Calculated properties

At the PET-OMAD-S (machine-learned potential) level, wurtzite SiGe in P6$_{3}$mc (uniaxially strained by -2.4% along [11$\bar{2}$0]) (remark: without LO-TO splitting) shows a highest-frequency Γ mode without LO–TO splitting of 406 1/cm. In the lab, Si0.5Ge0.5 (diamond-type random alloy, Fd-3m) shows a highest zone-centre phonon of 490 cm⁻¹ (film, 300 K, Raman scattering).

At the PBE+D3(BJ) level, 2H-tungsten(IV) selenide (-1.2% equibiaxial strain in (0001)) shows a theoretical minimum vertical band gap of 1.727 eV. In the lab, unstrained WSe2 (P63/mmc) shows a smallest direct gap of 1.62 eV (300 K, piezoreflectance).

At the HSE06+D3(BJ)-ATM level, BaSrHf2O6 in Imm2 (external pressure of 20 GPa) shows a theoretical VBM–CBM gap of 5.69 eV.

At the PBEsol level, orthorhombic MnCoPdNi in Pmmm (+1% equibiaxial strain in (001)) shows a mean atomic volume of 12.1 A^3/atom.

According to PBE, fcc palladium has an aggregate compressional wave velocity V$_{P}$ of 4.431 km/s, an isotropic aggregate V$_{S}$ of 1.943 km/s and a θ$_{D}$^el of 263.1 K. In the lab, it shows a longitudinal speed of sound of 4540 m/s (fcc, 293 K), a transverse speed of sound of 1900 m/s (fcc) and a Debye temperature of 275 K (fcc, calorimetric, approximate).

According to r2SCAN+D4, a 2D form of BePO$_{3}$ has an EA of 3.08 eV.

According to GW (G₀W₀@PBEsol), GeTiO3 in Amm2 has a theoretical VBM–CBM gap of 3.68 eV.

At the rev-vdW-DF2 level, CdI2-type hafnium(IV) selenide shows a minimum optical phonon frequency ω$_{min}$ at the Γ point (imaginary modes negative) of 94.50 1/cm.

At the PBEsol level, monoclinic ScIn$_{3}$Ga$_{2}$N$_{6}$ in Cm shows a theoretical VBM–CBM gap of 0.78 eV.

According to PBE, a 2D form of WMoSe$_{3}$Te has a theoretical minimum vertical band gap of 1.368 eV.

According to PBEsol, hexagonal Y$_{2}$MnCrO$_{6}$ in P$\bar{6}$m2 has a mean atomic volume of 12.2 A^3/atom.

According to SevenNet-0 (machine-learned potential), t-tellurium (remark: doubtful: it relaxed to a cell whose proportions differ from the given one's by over 8%) has an elastic modulus C$_{44}$ of 5.99 GPa, a Poisson's ratio (Voigt–Reuss–Hill average) of 0.080, an aggregate compressional wave velocity V$_{P}$ of 1.149 km/s, an isotropic aggregate V$_{S}$ of 0.776 km/s and a θ$_{D}$^el of 78.55 K. As measured, it has a C44 of 31.2 GPa (trigonal, single crystal), a Poisson's ratio of 0.33 (hexagonal), a longitudinal speed of sound of 2610 m/s (hexagonal, 293 K), a transverse speed of sound of 1.41 km/s (polycrystal, 98% dense, ultrasonic pulse-echo) and a Debye temperature of 153 K (trigonal).

According to PBEsol, tetragonal LuAlN$_{2}$ in P4/mmm (lattice parameters set to ScAlN$_{2}$ values) has an average distance from each atom to its closest neighbor of 2.147 angstrom and a ⟨d⟩ from the Lu site to its 6 NNs of 2.151 angstrom.

At the HSE06@PBE level, CdZnS2 in P3m1 (-1.2% uniaxial strain along [1-100]) shows a theoretical VBM–CBM gap of 2.42 eV.

According to PBE+D3(BJ), trigonal Zn$_{4}$S$_{3}$O in P3m1 has a mean atomic volume of 17.8 A^3/atom.

According to PBE, TaWCo4 in F-43m (no spin) has a mean atomic volume of 12.4 A^3/atom.